rhombohedral calcium carbodiimide (R-3m); PBEsol (remark: without LO-TO splitting); ω_max(Γ) 2074 cm-1 [experiment: highest zone-centre phonon 2031 cm⁻¹ (powder, IR absorption)]
VTaCO (P-6m2); PBEsol (remark: without LO-TO splitting); ω_max(Γ) 692 cm-1